Crystal; Space group; Case; Functional; Remark; Result; experimental value
α-Bi2Te3; -; ultrathin sheet, 1L; HSE06 hybrid DFT; -; conduction band minimum below the vacuum level 4.33 eV; Bi2Te3 (R-3m): electron affinity = 5.2 eV
SrF2; Pnma; -; DFT-LDA; -; calculated minimum direct band gap 7.359 eV; -
LiSc2Pt; Fm-3m; -; SCAN; -; density of states within about 0.4 eV of the Fermi energy 0.623 states/eV per atom; -
HfZrO4; Pmmn; (100) surface, 3.6 Å film; PBE0@PBE; -; calculated E_gap 6.24 eV; -
ZrCl3; P63/mcm; -; r2SCAN meta-GGA; doubtful; density of states within about 0.4 eV of the Fermi energy 0.498 states/eV per atom; -
Mg2STe; P3m1; -; PET-OMAD-S (machine-learned potential); -; cell volume per atom 27.5 Å³ per atom; -
InPS4; C2; substitutional arsenic impurity at the phosphorus site, doped at 1 in 5, biaxially strained by +0.75% in the (100) plane; DFT (PBEsol); -; "calculated largest energy gap near the Fermi level 2.003 eV; calculated energy of the lowest unoccupied state relative to the highest occupied state 2.003 eV"; undoped InPS4 (I-4): band gap = 3.44 eV
CdZn4O5; Cm; -; DFT (PBE); -; formation energy -1.31 eV/atom; -